Relaxed structures from a DFT study of P on Al's site in AlSb (F-43m)

They can include metastable forms, forms that only their symmetry keeps from distorting, and reference structures, such as a clean host or a free molecule. Many lattices were held, and may come from another functional.

A supercell with the defect (31 Al, 1 P and 32 Sb atoms, charge +1, net moment 1 μB), relaxed in r2SCAN:
64
Lattice="0 12.3673 0 -12.3673 0 0 0 0 12.3673" pbc="T T T"
Al -6.186 0.011 0.001
Al -3.095 3.095 0.035
Al -6.179 6.178 0.003
Al -9.27 9.261 0.024
P -12.363 12.364 0.002
Sb -1.553 4.657 1.548
Sb -10.817 7.712 1.546
Sb -4.631 7.745 1.544
Sb -7.721 10.817 1.535
Sb -10.821 1.559 1.553
Sb -4.651 1.555 1.555
Sb -7.734 4.627 1.555
Sb -1.548 10.819 1.56
Al -3.099 0.036 3.101
Al -6.185 3.1 3.108
Al -0.044 3.1 3.097
Al -9.272 6.177 3.099
Al -3.098 6.197 3.096
Al -12.324 9.272 3.098
Al -6.186 9.273 3.09
Al -9.271 12.332 3.088
Sb -7.733 1.535 4.625
Sb -10.822 4.623 4.627
Sb -4.637 4.652 4.645
Sb -7.731 7.732 4.639
Sb -1.537 7.738 4.627
Sb -4.631 10.814 4.624
Sb -1.556 1.554 4.656
Sb -10.816 10.825 4.654
Al -0.005 0.001 6.182
Al -9.271 3.085 6.169
Al -3.098 3.106 6.195
Al -12.362 6.182 6.185
Al -6.188 6.19 6.185
Al -9.266 9.278 6.191
Al -3.097 9.265 6.172
Al -6.177 12.363 6.186
Sb -10.818 1.543 7.714
Sb -4.627 1.549 7.741
Sb -7.733 4.634 7.715
Sb -1.54 4.63 7.746
Sb -10.818 7.744 7.737
Sb -4.639 7.729 7.73
Sb -7.733 10.823 7.746
Sb -1.554 10.816 7.71
Al -9.27 0.035 9.273
Al -12.326 3.094 9.274
Al -6.185 3.098 9.265
Al -9.267 6.188 9.263
Al -3.1 6.176 9.271
Al -6.183 9.272 9.276
Al -0.04 9.269 9.265
Al -3.095 12.333 9.271
Sb -1.545 1.547 10.821
Sb -7.722 1.558 10.82
Sb -4.631 4.621 10.818
Sb -10.817 4.659 10.818
Sb -7.73 7.729 10.818
Sb -1.554 7.717 10.817
Sb -10.817 10.809 10.809
Sb -4.652 10.828 10.825
Al -9.273 3.106 12.337
Al -3.095 9.278 12.335
Al -0.003 6.187 12.365

A supercell with the defect (107 Al, 1 P and 108 Sb atoms, charge +1, net moment 1 μB), relaxed in r2SCAN:
216
Lattice="0 18.5509 0 -18.5509 0 0 0 0 18.5509" pbc="T T T"
P -18.549 0.004 -0.001
Al -6.196 0.006 0.006
Al -9.276 3.094 0.001
Al -3.103 3.104 0.043
Al -12.371 6.179 -0.002
Al -6.177 6.178 0.001
Al -0.002 6.198 0.003
Al -15.458 9.276 0
Al -9.271 9.278 0
Al -3.094 9.275 0
Al -15.454 15.443 0.028
Al -9.275 15.457 -0.001
Sb -10.82 1.545 1.546
Sb -13.924 4.622 1.545
Sb -7.731 4.64 1.546
Sb -17.004 7.733 1.549
Sb -10.823 7.728 1.545
Sb -4.64 7.732 1.547
Sb -13.911 10.82 1.544
Sb -7.722 10.833 1.544
Sb -1.548 10.818 1.547
Sb -17.003 13.892 1.546
Sb -10.821 13.91 1.543
Sb -4.621 13.933 1.546
Sb -13.899 16.994 1.539
Sb -7.733 17.005 1.547
Sb -1.541 17.02 1.544
Sb -17.003 1.553 1.564
Sb -4.659 1.557 1.558
Sb -1.552 4.661 1.554
Al -9.276 0 3.093
Al -3.095 0.047 3.098
Al -12.366 3.088 3.089
Al -6.196 3.11 3.11
Al -0.041 3.102 3.101
Al -15.459 6.183 3.087
Al -9.277 6.186 3.093
Al -3.101 6.201 3.108
Al -12.366 9.274 3.091
Al -6.186 9.28 3.091
Al 0 9.277 3.095
Al -15.45 12.356 3.1
Al -9.275 12.367 3.091
Al -3.09 12.369 3.089
Al -12.358 15.449 3.097
Al -18.51 15.459 3.091
Al -6.185 15.461 3.089
Al -15.455 18.506 3.093
Sb -13.928 1.541 4.618
Sb -7.731 1.545 4.64
Sb -17.003 4.626 4.625
Sb -10.822 4.635 4.636
Sb -13.914 7.727 4.636
Sb -7.731 7.733 4.638
Sb -1.546 7.739 4.647
Sb -17.005 10.82 4.64
Sb -10.821 10.821 4.637
Sb -4.637 10.825 4.637
Sb -13.912 13.911 4.639
Sb -7.728 13.913 4.636
Sb -1.546 13.93 4.622
Sb -10.821 17.003 4.636
Sb -4.62 17.001 4.62
Sb -1.553 1.557 4.662
Sb -4.644 4.652 4.651
Sb -17.004 17.003 4.659
Al -6.172 0.003 6.173
Al -0.003 0.003 6.196
Al -15.463 3.084 6.178
Al -9.278 3.091 6.186
Al -3.102 3.112 6.202
Al -12.368 6.181 6.183
Al -6.189 6.197 6.196
Al 0.002 6.182 6.179
Al -15.458 9.273 6.185
Al -9.277 9.276 6.184
Al -3.095 9.283 6.19
Al -12.365 12.365 6.185
Al -6.184 12.368 6.183
Al 0.002 12.374 6.177
Al -15.451 15.449 6.195
Al -9.275 15.458 6.182
Al -3.089 15.461 6.184
Al -12.376 18.546 6.173
Sb -17.006 1.548 7.733
Sb -10.826 1.535 7.72
Sb -4.639 1.546 7.732
Sb -13.914 4.626 7.722
Sb -7.732 4.637 7.731
Sb -1.545 4.652 7.738
Sb -17.004 7.726 7.728
Sb -10.822 7.727 7.729
Sb -4.641 7.741 7.741
Sb -13.913 10.82 7.73
Sb -7.731 10.823 7.73
Sb -1.544 10.825 7.729
Sb -17.006 13.91 7.731
Sb -10.821 13.914 7.73
Sb -4.636 13.913 7.727
Sb -13.913 17.005 7.731
Sb -7.72 17.003 7.717
Sb -1.547 17.004 7.733
Al -15.459 0 9.275
Al -3.094 0 9.275
Al -12.364 3.086 9.27
Al -6.186 3.092 9.277
Al -0.002 3.097 9.275
Al -15.455 6.179 9.27
Al -9.277 6.184 9.276
Al -3.094 6.194 9.284
Al -12.366 9.274 9.275
Al -6.189 9.282 9.282
Al 0.001 9.273 9.278
Al -15.458 12.365 9.277
Al -9.277 12.368 9.275
Al -3.092 12.366 9.275
Al -12.365 15.459 9.276
Al -6.184 15.458 9.272
Al 0 15.457 9.275
Al -9.271 18.547 9.268
Sb -13.912 1.544 10.82
Sb -7.728 1.543 10.822
Sb -1.547 1.547 10.818
Sb -17.004 4.638 10.82
Sb -10.822 4.635 10.819
Sb -4.637 4.637 10.823
Sb -13.913 7.727 10.818
Sb -7.731 7.729 10.823
Sb -1.543 7.727 10.836
Sb -17.005 10.823 10.824
Sb -10.822 10.821 10.821
Sb -4.638 10.823 10.824
Sb -13.914 13.914 10.823
Sb -7.73 13.913 10.82
Sb -1.545 13.911 10.82
Sb -17.004 17.003 10.818
Sb -10.822 17.006 10.823
Sb -4.64 17.006 10.819
Al -12.372 0 12.371
Al -6.178 0.001 12.371
Al -15.452 3.097 12.359
Al -9.275 3.091 12.364
Al -3.089 3.091 12.366
Al -18.547 6.175 12.376
Al -12.365 6.184 12.363
Al -6.184 6.184 12.367
Al -15.458 9.274 12.363
Al -9.277 9.275 12.367
Al -3.093 9.277 12.369
Al -12.367 12.367 12.366
Al -6.187 12.366 12.366
Al 0.001 12.372 12.371
Al -3.103 15.449 12.355
Al -15.459 15.463 12.366
Al -9.276 15.459 12.365
Al -0.003 18.548 12.353
Sb -17.008 1.544 13.896
Sb -10.82 1.544 13.912
Sb -4.626 1.55 13.926
Sb -13.912 4.638 13.911
Sb -7.729 4.636 13.913
Sb -1.546 4.622 13.93
Sb -17.004 7.73 13.913
Sb -10.822 7.728 13.913
Sb -4.637 7.727 13.915
Sb -13.914 10.821 13.912
Sb -7.73 10.82 13.914
Sb -1.545 10.821 13.912
Sb -17.004 13.927 13.923
Sb -10.822 13.913 13.913
Sb -4.641 13.912 13.913
Sb -13.926 17.005 13.928
Sb -7.73 17.006 13.911
Sb -1.554 17.001 13.894
Al -12.358 3.1 15.45
Al -3.102 12.356 15.45
Al -0.041 15.45 15.449
Al -15.459 0.033 15.456
Al -9.275 0 15.457
Al -18.516 3.093 15.461
Al -6.187 3.09 15.46
Al -15.45 6.193 15.451
Al -9.275 6.184 15.458
Al -3.09 6.184 15.461
Al -12.365 9.276 15.458
Al -6.187 9.272 15.46
Al 0 9.275 15.457
Al -15.463 12.364 15.455
Al -9.276 12.366 15.458
Al -12.365 15.461 15.458
Al -6.193 15.454 15.452
Al -3.099 18.517 15.454
Sb -13.898 1.547 17
Sb -7.733 1.547 17.005
Sb -1.564 1.555 17.008
Sb -10.82 4.638 17.006
Sb -4.628 4.625 17.001
Sb -17.004 4.657 17.006
Sb -13.912 7.731 17.006
Sb -7.727 7.722 17.007
Sb -1.547 7.732 17.005
Sb -17.004 10.818 17.003
Sb -10.823 10.822 17.006
Sb -4.64 10.818 17.005
Sb -13.924 13.92 16.995
Sb -7.731 13.913 17.005
Sb -1.551 13.894 17.001
Sb -17.002 16.984 16.996
Sb -10.819 17.003 17.004
Sb -4.657 17.009 17.005
Al -12.357 -0.001 18.549
Al -15.457 3.094 18.516
Al -12.372 12.371 18.548
Al -6.173 12.378 18.547
Al -0.002 12.353 18.549
Al -3.091 15.463 18.511

A supercell with the defect (31 Al, 1 P and 32 Sb atoms, charge +1, net moment 1 μB), relaxed in HSE06 with r2SCAN's correction to the forces for the k-mesh:
64
Lattice="0 12.3073 0 -12.3073 0 0 0 0 12.3073" pbc="T T T"
Al -6.154 0.002 -0.001
Al -3.085 3.084 0.034
Al -6.153 6.155 -0.001
Al -9.225 9.225 0.038
Sb -10.769 1.534 1.544
Sb -4.629 1.542 1.542
Sb -7.7 4.606 1.538
Sb -1.541 4.627 1.541
Sb -10.769 7.678 1.542
Sb -4.606 7.702 1.538
Sb -7.678 10.767 1.542
Sb -1.532 10.775 1.531
Al -3.079 0.036 3.079
Al -6.158 3.084 3.083
Al -0.035 3.082 3.082
Al -9.226 6.148 3.08
Al -3.081 6.16 3.08
Al -12.272 9.228 3.08
Al -6.148 9.226 3.082
Al -9.223 12.272 3.085
Sb -7.7 1.541 4.609
Sb -1.543 1.543 4.628
Sb -10.769 4.607 4.607
Sb -4.618 4.622 4.616
Sb -7.697 7.693 4.616
Sb -1.539 7.702 4.606
Sb -10.768 10.768 4.63
Sb -4.605 10.77 4.605
Al -3.083 9.226 6.148
Al -6.152 0.001 6.153
Al -0.002 0.002 6.154
Al -9.228 3.082 6.15
Al -3.083 3.086 6.157
Al -6.158 6.157 6.15
Al 0 6.155 6.153
Al -9.227 9.228 6.16
Sb -10.77 1.541 7.682
Sb -4.608 1.542 7.7
Sb -7.694 4.62 7.688
Sb -1.539 4.607 7.7
Sb -10.77 7.701 7.702
Sb -4.622 7.692 7.689
Sb -7.702 10.771 7.701
Sb -1.542 10.766 7.68
Al -9.228 0.033 9.227
Al -12.277 3.08 9.228
Al -6.152 3.084 9.223
Al -9.227 6.159 9.227
Al -3.084 6.15 9.222
Al -6.161 9.227 9.226
Al -0.035 9.226 9.227
Al -3.085 12.273 9.224
Sb -7.681 1.541 10.766
Sb -1.545 1.535 10.772
Sb -10.768 4.626 10.768
Sb -4.609 4.608 10.765
Sb -7.702 7.701 10.769
Sb -1.543 7.678 10.765
Sb -10.771 10.767 10.775
Sb -4.63 10.767 10.767
P -12.305 0.003 12.306
Al -9.227 3.08 12.275
Al -0.001 6.154 12.306
Al -3.08 9.228 12.271

A supercell with the defect (31 Al, 1 P and 32 Sb atoms, charge +1, net moment 1 μB), relaxed in PBEsol with r2SCAN's correction to the forces for the k-mesh:
64
Lattice="0 12.3379 0 -12.3379 0 0 0 0 12.3379" pbc="T T T"
Al -6.171 0.008 0.004
Al -3.086 3.084 0.034
Al -9.254 9.248 0.033
P -0.002 12.335 0.002
Sb -10.798 1.535 1.536
Sb -7.717 4.617 1.545
Sb -1.548 4.644 1.543
Sb -10.793 7.692 1.545
Sb -4.621 7.725 1.538
Sb -7.697 10.788 1.541
Sb -1.543 10.788 1.55
Sb -4.64 1.548 1.553
Al -3.085 0.033 3.09
Al -6.171 3.094 3.096
Al -0.036 3.086 3.081
Al -9.246 6.163 3.091
Al -3.093 6.179 3.085
Al -12.298 9.248 3.092
Al -6.166 9.247 3.09
Al -9.251 12.298 3.082
Sb -7.72 1.535 4.611
Sb -1.55 1.553 4.642
Sb -10.797 4.612 4.613
Sb -4.631 4.642 4.633
Sb -7.718 7.718 4.632
Sb -1.543 7.717 4.616
Sb -10.796 10.799 4.645
Sb -4.616 10.79 4.616
Al -6.162 0.003 6.167
Al -0.009 0.003 6.169
Al -9.25 3.081 6.155
Al -3.09 3.101 6.175
Al -12.333 6.169 6.168
Al -6.179 6.174 6.171
Al -3.094 9.239 6.163
Al -9.248 9.261 6.18
Sb -10.795 1.542 7.695
Sb -4.614 1.548 7.721
Sb -7.717 4.622 7.703
Sb -1.536 4.617 7.724
Sb -10.797 7.729 7.72
Sb -4.635 7.705 7.715
Sb -7.716 10.804 7.726
Sb -1.55 10.787 7.694
Al -6.166 3.091 9.244
Al -9.249 6.176 9.241
Al -3.091 6.159 9.248
Al -3.087 12.303 9.247
Al -9.249 0.04 9.253
Al -12.299 3.085 9.254
Al -6.173 9.254 9.252
Al -0.036 9.254 9.254
Sb -1.539 1.534 10.798
Sb -7.698 1.553 10.796
Sb -10.793 4.648 10.793
Sb -4.619 4.611 10.795
Sb -7.724 7.723 10.791
Sb -1.549 7.696 10.791
Sb -10.799 10.803 10.801
Sb -4.643 10.802 10.796
Al -9.253 3.094 12.305
Al -6.17 6.17 12.332
Al -0.004 6.172 12.337
Al -3.088 9.254 12.301
